Computed values

Within RPBE//r2SCAN+rVV10, the reaction SiH2(NEt2)2 → SiH(NEt2)2* + H* (SiH2(NEt2)2 = bis(diethylamino)silane) on clean W(110) (1.13 nm² cell) (remark: r2SCAN+rVV10 missed its lab check on barriers) is found to have a transition-state energy relative to the separated reactants of -1.32 eV.
gaseous VBr3 (name: vanadium tribromide) was studied in PBE0-D3(BJ)//ωB97X-D3(BJ) (remark: the singlet is spin-contaminated, so the true gap is probably about twice this), where its triplet-to-singlet electronic energy change equals 0.41 eV.
Within r2SCAN ΔSCF, a Zn atom (neighbours O at 1.93, 1.99, 2.14 and 2.36 Å; H at 1.77 Å; nearest metal Zn at 2.88 Å; 1.77 Å from the defect) at an O vacancy holding one H (charge +1; as H on metal; the missing O was bonded to 2 In and 1 Zn; nearest metals Zn at 1.8 Å, In at 2.0 Å, In at 2.3 Å, In at 3.3 Å and Zn at 3.5 Å) in amorphous In-Ga-Zn oxide (In:Ga:Zn = 2:1:3) (remark: not checked against measurements; a learned potential made the glass; without the cell's charged background, about 0.2 eV higher per unit of positive charge) is found to have a Zn 2p core-level shift (CLS) from the mean Zn binding energy in the pristine film of 0.31 eV.
Within PBEsol at r2SCAN's lattice, the (C_{Si}–N_{O}) defect complex in quartz (silicon dioxide) [P3221, #154] (charge 0, C1 symmetry, local vibrational mode: the 3rd highest of 4, in a phonon gap) (remark: its lab check passed, but had no case like this; may lie within the host's longitudinal optical band) is found to have a harmonic wavenumber of 878 cm^-1.
The recoil ejection of Hf from the surface of fluorinated monoclinic HfO2(001), with 7.6 bridging F per nm² (kick along the outward normal to the Hf atom, which has 4 Hf-O and 2 Hf-F bonds to the surface and lies 1.13 Å below the highest atom, 1.06 nm² cell at 0 K) was studied in DFT-r2SCAN (remark: not checked against measurements), where its rigid dissociation energy for loss of neutral Hf (no atoms relaxed) equals 25.41 eV.
Within r2SCAN+rVV10, the non-polar Pbcn phase of HfO2 with 3.12% of the cations replaced by Ca and 1.56% of the O sites vacant for charge compensation (stress-free, one quasi-random Hf31CaO63 cell) (remark: not checked against measurements) is found to have a shortest lattice parameter of the pseudocubic cell of 4.925 Å, an intermediate pseudocubic lattice constant of 5.206 Å and a longest edge of the pseudocubic cell of 5.681 Å.
Within harmonic transition-state theory on RPBE//rev-vdW-DF2, the H-transfer step from adsorbed CH3C(CH2)CHC(CH3)CH2O to the Ru(10-11) surface, CH3C(CH2)CHC(CH3)CH2O* → CH3C(CH)CHC(CH3)CH2O* + H* is found to have a log10 of the forward rate constant in s⁻¹ at 200 °C of 7.6, a log10 of the forward rate constant in s⁻¹ at 300 °C of 8.5, a log10 of the forward rate constant in s⁻¹ at 400 °C of 9.1 and a log10 of the backward rate constant in site⁻¹ s⁻¹ at 300 °C and unit coverages of 3.8.
Within HSE06 on r2SCAN+rVV10 geometries, a free-standing (001) film of 3 cation layers cut from polar orthorhombic (Pca21) ZrO2 (polar axis c, 1×2 cell, with 1 × (O²⁻ added on the positive face and O²⁻ taken off on the negative face) per 53 Å² cell) (remark: not checked against measurements; it may have no barrier to the lower form; rough, as the bare film leaves this phase; only metastable) is found to have an energy change relative to the bare film per pair of surface charges added (negative = favorable) of 3.279 eV.
Hf-alloyed SrTiO3 perovskite with 1 Hf on the Ti sublattice per 4 formula units (stress-free, space group P1, pseudocubic axes a ≤ b ≤ c, single domain at 0 K and fixed strain) was studied in DFT-PBEsol (remark: the same calculation in r2SCAN+rVV10 missed its lab check; seems to include a switch that may be irreversible; the cell is polar, so this may be a frozen ferroelectric's response; omits the quantum motion that keeps real SrTiO3 non-polar), where its a-axis relative permittivity between −1 and +1 MV/cm equals 171, its dielectric polarisation induced along a by a 1 MV cm⁻¹ field in the lower-permittivity sense equals 6.86 μC/cm2, its capacitive energy density at an a-axis electric field of 1 MV/cm with the stiffer polarity equals 3.06 J/cm³, its change in a-axis polarization from 0 to 1 MV/cm for the field polarity with the larger response equals 23.27 μC/cm2 and its energy-storage density W at E = 1 MV/cm (E ∥ a, softer sense) equals 4.28 J/cm³.
the gas-phase DEA pathway from IrH(PF3) to the fragment anion PF3⁻ and its neutral counterpart IrH was studied in ωB97M-V//ωB97X-D3(BJ) (remark: not checked against measurements; unsure, as CCSD(T) disagrees; includes a large, rough spin-orbit shift), where its thermodynamic threshold energy at 0 K equals 2.39 eV.
gaseous MoCl(CO)4⁺ (singlet, cation of: tetracarbonylchloromolybdenum) was studied in ωB97X-D3(BJ) (remark: a ground state's spin is unsure), where its zero-point energy equals 0.955 eV.
Within ωB97M-V with measured sublimation enthalpies, MoO2Cl2 (g) + 3 CH3CH(CH3)OH (g) = Mo (s) + 3 CH3C(CH3)O (g) + 2 HCl (g) + 2 H2O (g) (remark: this method missed its lab check) is found to have an enthalpy change of the reaction at 298 K of 0.63 eV.
Within optB88-vdW on rev-vdW-DF2 geometries, an ordered monolayer of the phosphonic acid C10H6F17O3P (R-PO(OH)2 → RPO3H* + H*, R = 1H,1H,2H,2H-perfluorodecyl, H* on a surface anion) on pristine (101) face of TiO2 in the anatase structure (2.58 molecules per nm², 1 per cell) (remark: this kind of calculation missed its lab check; such changes were mostly too negative) is found to have a surface-dipole contribution to the work function change on coating (vacuum-level step, no band bending) of 0.02 eV.
Within DFT-r2SCAN, sulfur on Ru sites in the RuAl(110) / Ta-terminated WC-type TaN(0001) coincidence interface (one solute atom per 1.51 nm², matched at 6:10 surface cells, rotated by 24.7°, TaN strained by 1.6% and -0.5%) (remark: this method missed its lab check; an idealized interface, with no sites tried inside the TaN; the host has moments that may be an artifact; the conductor would break within itself first) is found to have a Rice-Wang change in cleavage work per impurity atom (negative when embrittling), impurity left on the TaN side of the cleaved interface of -3.65 eV and a solute-induced change in the work of separation per unit area, with the solute left on the TaN fracture surface of -0.39 J m⁻².
Ir7Sc4Si6 [Im-3m, #229] (r2SCAN structure) was studied in HSE06 + Boltzmann transport with a constant mean free path (remark: the same calculation in r2SCAN missed its lab check; the mean Hall coefficient's sign depends on the scattering that is assumed), where its 295 K ordinary Hall coeff. (low field, − for electrons, + for holes) equals -0.902 ×10⁻¹⁰ m³/C.
L10 HgPd was studied in DFT-PBEsol, where its cell parameter a equals 3.013 Å and its c lattice constant equals 3.734 Å. In the lab, it shows a = 3.026, c = 3.702 Å (X-ray diffraction).
the aqueous-phase reaction of Ga(OH)2(OGaF(OH)(H2O))(H2O) with HCl to give GaFCl(OH)(H2O) and Ga(OH)3(H2O) (undissociated molecules at 1 mol/L in pure water, no explicit solvent) was studied in ωB97M-V/SMD//B3LYP-D4 (remark: checked against only a few measurements), where its Gibbs free energy of reaction at 25 °C equals -27.0 kJ/mol and its change in electronic energy on reaction equals -16.8 kJ/mol.
the reaction MoH2Cp2* → MoHCp2* + H* on Si-terminated hexagonal MoSi2(10-11) was studied in harmonic transition-state theory on r2SCAN+rVV10//rev-vdW-DF2 (remark: the same calculation in rev-vdW-DF2 missed its lab check on barriers; the surface itself rearranges), where its log10 of the backward rate constant in site⁻¹ s⁻¹ at 300 °C and unit coverages equals 0.1.
B1-phase GaN with Ca occupying 8.33% and Ta occupying 4.17% of cation sites (stress-free, one quasi-random Ga42Ca4Ta2N48 cell) was studied in HSE06 on r2SCAN+rVV10 geometries (remark: this method missed its lab check), where its calculated energy gap (counting any defect levels) equals 2.25 eV.
An S atom (bonded to 3 O and C) of gaseous methanesulfonic acid (MeSO3H) (isolated molecule) was studied in r2SCAN+rVV10, where its min. S-O bond distance equals 1.42 Å, its maximum S–O bond length equals 1.61 Å and its length of the S–C bond equals 1.77 Å.
Be/Zr co-substituted wurtzite AlN with cation-site fractions of 8.33% Be and 8.33% Zr (stress-free, one quasi-random Al40Be4Zr4N48 cell) was studied in DFT-r2SCAN (remark: the same calculation in r2SCAN+rVV10 missed its lab check), where its optical dielectric constant normal to the c-axis equals 4.60 and its ε_∞,∥ equals 4.86.
Within harmonic transition-state theory on RPBE//rev-vdW-DF2, *AlBr2Cl → *AlBrCl + *Br on Al3Ta(110) (Al-terminated) is found to have a log10 of the forward rate constant in s⁻¹ at 200 °C of 9.2, a log10 of the forward rate constant in s⁻¹ at 300 °C of 9.9, a log10 of the forward rate constant in s⁻¹ at 400 °C of 10.3, a log10 of the backward rate constant in site⁻¹ s⁻¹ at 300 °C and unit coverages of 11.4 and a log10 of the reactive sticking coefficient at 300 °C of 0.0.
Within RPBE//rev-vdW-DF2, CH3CH2CH3(ads) on Ni(111) (remark: the same calculation in rev-vdW-DF2 missed its lab check) is found to have an adsorption energy, with more negative values meaning stronger binding of 0.23 eV and a formation energy ΔE_f with respect to gaseous CH4 and H2 of 1.84 eV.
Within ωB97M-V/C-PCM//B3LYP-D4, silicon–oxygen bond rupture by F⁻ together with NH4⁺ in water for the Si(CH3)(OH)2–OSiH3 cluster representing a low-k organosilicate (3 further explicit waters, etchant at 1 mol/L, its parts already together, associative path) (remark: this method missed its lab check) is found to have a Δ‡G at 25 °C (greatest increase from the reactants or any preceding local minimum) of 65.1 kJ/mol and a log10 k (Eyring, per bond, k in s⁻¹, 25 °C, 1 M preassociated etchant) of 1.4.